First-principles data

GGA-PBE gives the (100) surface of hafnium titanate (space group C2/m) (5.0 Å thick film) (remark: doubtful: it includes the strain energy of another functional's geometry) an E_surf of 1.1 J m⁻².
PBE+D3(BJ) predicts that NbBiCl (space group P3m1) has a volume per atom of 23 A^3/atom.
DFT-LDA predicts that a sheet of Nb2MoWSe8 (remark: doubtful: it includes the strain energy of another functional's geometry) has a formation enthalpy of -0.7 eV atom⁻¹.
GGA-PBEsol predicts that MgZnSnO4 (space group Imma) (remark: doubtful) has a hole effective mass (harmonic mean over directions) of 2.170 m_e.
GGA-PBEsol gives the (100) surface of T′-lanthanum cuprate (4.0 Å thick film) an E_surf of 1.0 J m⁻².
GGA-PBE gives the (010) surface of titanium monosilicide (space group Cmmm) (10.5 Å thick film) an E_surf of 1.2 J m⁻².
GGA-PBEsol gives the (100) surface of RuCuAl4 (space group I422) (8.9 Å thick film) a calculated electronic band gap of 0.0 eV.
HSE06@PBE predicts that the (010) surface of Ge2SiN4 (space group P21/m) (4.6 Å film) has an E_vac − E_VBM of 6.8 eV.
MACE-MPA-0+D3(BJ) (machine-learned potential) predicts that a neutral Ga vacancy (site 5 of 5) in InGa5Te6 (space group Cm) (36-atom cell, from the pure elements) has a formation energy of 1.4 eV.
GGA-PBE gives the (11-20) surface of ferroelectric lithium tantalate (7.7 Å thick film) (remark: doubtful: it includes the strain energy of another functional's geometry) an E_surf of 1.3 J m⁻².
GGA-PBEsol predicts that the (0001) surface of D019 Ti3In (space group P63/mmc) (9.5 Å film) has a vacuum work function of 4.3 eV.
HSE06@PBE predicts that the (11-20) surface of Ga2PAs (space group P3m1) (7.8 Å film) has an E_vac − E_CBM of 3.5 eV.
GGA-PBEsol predicts that Si substituting for C in Ta2Nb3CN4 (space group P3m1) (1 in 4) has a N(E) within ~0.4 eV of EF of 0.317 states/eV per atom.
PET-OMAD-S (machine-learned potential) predicts that a neutral Ti vacancy (site 1 of 3) in TaTi3Si4 (space group Pmmm) (relative to the pure elements, supercell of 32 atoms) has a formation energy of 2.1 eV.
DFT-LDA gives a neutral Ge vacancy (site 8 of 9) in SnGe3 (space group Cm) (in the tin-rich limit, using a cell of 24 atoms) a formation energy of 2.2 eV.
SevenNet-0+D3(BJ) (machine-learned potential) gives the (11-20) surface of B2AsSb (space group P3m1) (7.1 Å film) an E_surf of 1.2 J m⁻².
r²SCAN gives LiAsSe2 (space group C2/m) a volume per atom of 22 A^3/atom. Measurements on LiAsSe2 (Cc) find a volume of 21.74 Å³/atom (100 K, diffraction).
MACE-MPA-0 (machine-learned potential) gives Cd incorporated on the Zn sublattice (site 5 of 5) in zinc(II) sulfide (space group Cm) (1 of 15 replaced) an energy of substitution of 0.5 eV.
RPBE gives FeNi2O4 (space group Fd-3m) (remark: doubtful: it includes the strain energy of another functional's geometry) a formation enthalpy of -0.7 eV atom⁻¹.
HSE03 predicts that a neutral Al vacancy in Cu2GaAlO4 (space group C2/m) (under +2.4% of biaxial strain in the (10-10) plane, 32-atom cell) has a calculated largest eigenvalue gap in the neighborhood of the Fermi level of 0.933 eV, a calculated E_LUMO − E_HOMO of 0.000 eV, a net magnetic moment of the simulation cell (spin only) of 3 μB and a largest on-site spin moment of 0.323 μB. In experiments on undoped CuAl0.5Ga0.5O2 (alloy, R-3m), the band gap is 2.84 eV (optical absorption).
r²SCAN+D3(BJ) gives the (11-20) surface of InGa3As2Sb2 (space group P3m1) (10.7 Å thick film) an E_vac − E_CBM of 4.0 eV.
GGA-PBE gives the (10-10) surface of AuCoAs2 (space group P-3m1) (13.3 Å film) a mean nearest-neighbor separation of 2.439 angstrom, a distance between the top and bottom atomic planes of the slab of 11.81 angstrom and a smallest interatomic separation of 2.312 angstrom.
DFT-LDA predicts that Sb4SeS3Te2 (space group Pm) has an enthalpy of mixing ΔH_mix from the R3m end members Sb2Se2Te and Sb2S2Te of -5.281 meV/atom.
r²SCAN predicts that BaSrTa2O6 (space group P4/mmm) has an a-axis lattice constant of 4.058 angstrom and a c of 8.136 angstrom.
rev-vdW-DF2 predicts that Sb substituting for Te (next to 3 Ta) in TaWTe4 (space group P-6m2) (25% Sb) has an a-axis lattice constant of 3.464 angstrom, a c of 15.15 angstrom, a doped-site bond distance d_avg, averaged over the 3 nearest neighbours of 2.977 angstrom and a volume change per atom of -0.890 %.
SCAN gives Al incorporated on the Si sublattice (next to 4 Si) in Si4Ge3Sn (space group P3m1) (25% Al-doped) a N(E) within ~0.4 eV of EF of 0.234 states/eV per atom.
r²SCAN predicts that Li4BrCl3 (space group Pm-3m) has a frequency of the highest optical mode at Γ in the computed cell of 293.7 1/cm and an enthalpy of mixing ΔH_mix from the Fm-3m end members LiCl and LiBr of 12.58 meV/atom.
GGA-PBEsol predicts that vanadium incorporated on the Ta sublattice (site 2 of 2) in Ta3WN4 (space group P-6m2) (1 of 12 replaced) has an energy of substitution of 0.0 eV.
SevenNet-l3i5 (machine-learned potential) predicts that the (001) surface of B20 cobalt monosilicide (space group P213) (4.4 Å thick film) has an E_surf of 1.6 J m⁻².
MACE-MPA-0 (machine-learned potential) predicts that the (10-10) surface of hcp yttrium (9.3 Å thick film) has an E_surf of 0.1 J m⁻².
PBE+D3(BJ) gives beta-H2CdO2 a mean electronic dielectric constant ε∞ of 3.531 and a mean long-wavelength refractive index of 1.879. As measured, it has a refractive index of 1.7 (at 589 nm, least principal value).
DFT-LDA predicts that the (0001) surface of Co2Ni (space group P-3m1) (18.0 Å thick film) (remark: doubtful: it includes the strain energy of another functional's geometry) has an E_surf of 3.0 J m⁻².